[N12] MgMoTi2 [P4/mmm, #123] (remark: doubtful: the result may have an error that comes from the set-up or the analysis; without LO-TO splitting): highest optical phonon frequency at Γ = 359 cm⁻¹
[DFT-HSE06] B2BaMgO5 [C2, #5], -0.5% isotropic strain within the (100) plane (remark: without LO-TO splitting): highest optical phonon frequency at Γ = 1398 cm⁻¹
[PET-OMat-S (machine-learned potential)] Ga4InP2Sb3 [R3m, #160], 4 GPa (remark: without LO-TO splitting): highest optical phonon frequency at Γ = 358 cm⁻¹
[PET-OMAD-S (machine-learned potential)] As2NbP2W [Cm, #8] (remark: without LO-TO splitting): highest optical phonon frequency at Γ = 363 cm⁻¹
[DFT-r2SCAN] In2O5Sr2 [I-42m, #121], constrained to the Ba2In2O5 lattice (remark: without LO-TO splitting): highest optical phonon frequency at Γ = 673 cm⁻¹
[PET-OMAD-S (machine-learned potential)] AuCu3-type Tl3Y (remark: without LO-TO splitting): highest optical phonon frequency at Γ = 124 cm⁻¹
[DFT-r2SCAN] Cd3Hg2Se5 [R3m, #160], +0.5% isotropic strain within the (10-10) plane (remark: without LO-TO splitting): highest optical phonon frequency at Γ = 191 cm⁻¹
[DFT-r2SCAN] HgNa2S3SnTe [Cm, #8] (remark: without LO-TO splitting): highest optical phonon frequency at Γ = 345 cm⁻¹
[DFT-PBEsol] AlNb2W [Fm-3m, #225] (remark: without LO-TO splitting): highest optical phonon frequency at Γ = 315 cm⁻¹
[DFT-PBEsol] InGaZnO4 [R3m], -1% biaxial strain in the (0001) plane (remark: without LO-TO splitting): highest optical phonon frequency at Γ = 627 cm⁻¹
[SevenNet-0 (machine-learned potential)] CN2NbRu2 [Amm2, #38] (remark: without LO-TO splitting): highest optical phonon frequency at Γ = 540 cm⁻¹
[DFT-PBEsol] scheelite-type LuO4V (remark: without LO-TO splitting): highest optical phonon frequency at Γ = 827 cm⁻¹; vs experimental value: highest zone-centre phonon 830 cm⁻¹ (Raman)
[DFT-PBEsol] BiGe2InTe5 [Cm, #8] (remark: doubtful: differences from other cells or methods may come from unequal k-meshes, smearings or other settings; without LO-TO splitting): highest optical phonon frequency at Γ = 152 cm⁻¹
[DFT-PBEsol] PtS-type OPt (remark: without LO-TO splitting): highest optical phonon frequency at Γ = 640 cm⁻¹; vs experimental value: highest zone-centre phonon 657 cm⁻¹ (B1g, highest of Raman-active modes only, Raman scattering)
[rVV10] Cl6Cu2Zr [R-3, #148] (remark: without LO-TO splitting): highest optical phonon frequency at Γ = 308 cm⁻¹
[DFT-r2SCAN] Li2O4Rb2Si [C2/m, #12] (remark: without LO-TO splitting): highest optical phonon frequency at Γ = 785 cm⁻¹
[PET-OMAD-S (machine-learned potential)] BiCs2S3SeY [Pm, #6] (remark: without LO-TO splitting): highest optical phonon frequency at Γ = 243 cm⁻¹
[r2SCAN+rVV10] Ge3InGaTe6 [R3m] (remark: without LO-TO splitting): highest optical phonon frequency at Γ = 198 cm⁻¹
[PET-OMAD-S (machine-learned potential)] Ag4Al [Immm, #71], 15 GPa (remark: without LO-TO splitting): highest optical phonon frequency at Γ = 278 cm⁻¹
[PET-OMat-S (machine-learned potential)] Cd5Se8Sn3 [R-3m, #166], +3% isotropic strain within the (0001) plane (remark: without LO-TO splitting): highest optical phonon frequency at Γ = 136 cm⁻¹
[Stillinger-Weber (force field)] Cd2Zn2SSe3 [P3m1] (remark: without LO-TO splitting): highest optical phonon frequency at Γ = 421 cm⁻¹
[DFT (LDA)] AgCaSi2Zn [I-4m2, #119] (remark: without LO-TO splitting): highest optical phonon frequency at Γ = 470 cm⁻¹
[DFT-PBEsol] Br6In2KSc [R3, #146] (remark: without LO-TO splitting): highest optical phonon frequency at Γ = 226 cm⁻¹
[DFT-r2SCAN] K2Ag4BiAs [Pmm2] (remark: without LO-TO splitting): highest optical phonon frequency at Γ = 172 cm⁻¹